DFT results

## KIn2CP [P4mm], -0.75% biaxial strain in the (110) plane
DFT-LDA results
remark: doubtful: it relaxed to a cell whose proportions differ from the given one's by over 8%
theoretical band gap: 0.0 eV

## RuWO5 [Pmma]
HSE06 hybrid DFT results
theoretical band gap: 0.0 eV

## CoPt2NiSi4 [Pm], -2% biaxial strain in the (010) plane
rev-vdW-DF2 results
theoretical band gap: 0.0 eV

## In4Ga2P3As3 [Cm], +1% uniaxial strain along [001]
DFT (PBEsol) results
remark: doubtful: the gap is so narrow that the bands may be crossed or inverted
theoretical band gap: 0.1 eV

## GeSe, sheet, +3% biaxial strain in its plane
HSE06 hybrid DFT results
theoretical band gap: 1.8 eV

## Ni3Sn2Bi2 [C2/m], +4.5% biaxial strain in the (001) plane, other dimensions held
r2SCAN meta-GGA results
theoretical band gap: 0.0 eV

## ZrSSe, sheet, on the lattice of PtSSe
HSE06 hybrid DFT results
theoretical band gap: 1.0 eV

## cubic Li3Sb, -2.4% biaxial strain in the (111) plane
DFT (PBEsol) results
theoretical band gap: 0.7 eV
expt.: unstrained Li3Sb (β, Fm-3m): band gap 1.25 eV

## SrPbHfTiO6 [Pmmm], on the lattice of BaSrHfTiO6
DFT (PBE) results
theoretical band gap: 2.3 eV

## diamond (C)
DFT-LDA results
theoretical band gap: 4.1 eV
expt.: band gap 5.47 eV (diamond II)

## Ag2La2Si3O10 [I4/mmm]
PBE0 results
theoretical band gap: 3.3 eV

## ordered Sc0.25In0.25Al0.5N [P-42m]
LAK results
theoretical band gap: 3.1 eV

## CsCl-type ZrRu, at 20 GPa
MS2 results
theoretical band gap: 0.0 eV

## WIrO4 [Cmmm], -0.8% uniaxial strain along [010]
optB88-vdW results
theoretical band gap: 0.0 eV

## Ba4Hf3ZrS12 [P-1], -1% uniaxial strain along [001]
r2SCAN meta-GGA results
theoretical band gap: 1.5 eV

## cubic perovskite RbZnF3
PBE+D3(BJ) results
theoretical band gap: 3.7 eV

## rhombohedral KNbO3 [R3m], +1% uniaxial strain along [0001]
GW (G0W0 from PBE) results
theoretical band gap: 3.9 eV

## cubic PbHfO3 [Pm-3m]
HSE06 hybrid DFT results
theoretical band gap: 3.5 eV
expt.: PbHfO3 (perovskite, Pbam): band gap 3.4 eV (optical measurement)

## MgTi4O8 [R-3m], +0.8% biaxial strain in the (0001) plane
r2SCAN meta-GGA results
theoretical band gap: 0.0 eV

## ordered Sn0.5Ge0.5S0.5Se0.5 [R3m]
r2SCAN meta-GGA results
remark: doubtful: it relaxed to a cell whose proportions differ from the given one's by over 8%
theoretical band gap: 0.4 eV

## Cd2SiO4 [Pbam]
DFT (PBE) results
theoretical band gap: 1.1 eV

## AgPdSn [I4/mmm], on the lattice of AgAuSn
r2SCAN meta-GGA results
theoretical band gap: 0.0 eV

## ordered RuGe0.75Si0.25 [R3]
PBE+rVV10L results
remark: doubtful: the gap is so narrow that the bands may be crossed or inverted
theoretical band gap: 0.1 eV

## ordered In0.5Al0.5P0.5As0.5 [R3m], +1% biaxial strain in the (0001) plane
DFT (PBEsol) results
theoretical band gap: 0.7 eV